CeCo3B2 (P6/mmm) by optB88-vdW => longitudinal sound speed cl 6.49 km/s, transverse sound velocity 3.60 km/s, Debye temperature 534 K [measured: Debye temperature = 278 K (calorimetric, specific heat)]
β-cadmium tellurite by BEEF-vdW => a 7.717 Å, b 14.776 Å, c 11.302 Å [measured: a = 7.458, b = 14.522, c = 11.046 Å (293 K, diffraction, on the paper's own axes)]
LiF (Fm-3m) by HSE => frequency of the highest optical mode at Γ with LO–TO splitting 650 cm^-1, longitudinal optical phonon frequency at the Γ point 650 cm^-1 [measured: zone-centre LO phonon = 669 cm⁻¹]
wurtzite CdS (P63mc) by OFR2 => E_form -0.7 eV per atom [measured: formation enthalpy = -0.748 eV/atom (α, wurtzite, 298 K)]
beta-gallium oxide by GGA-PBE => single-crystal elastic constant C33 309 GPa, single-crystal elastic constant C44 43.0 GPa, single-crystal elastic constant C66 89.0 GPa
scheelite-type lead molybdate by PBE+D3 (remark: D3 may have made this false; the highest polar mode's) => zone-centre transverse optical phonon frequency 752 cm^-1
Rb2AgVS4 (Fddd), on the r2SCAN+rVV10 structure by G0W0@r²SCAN, plus r²SCAN's shift by spin-orbit coupling => theoretical band gap 2.8 eV
A15 vanadium-gallium (Pm-3n) by HSEsol => cell volume per atom 14 Å^3/atom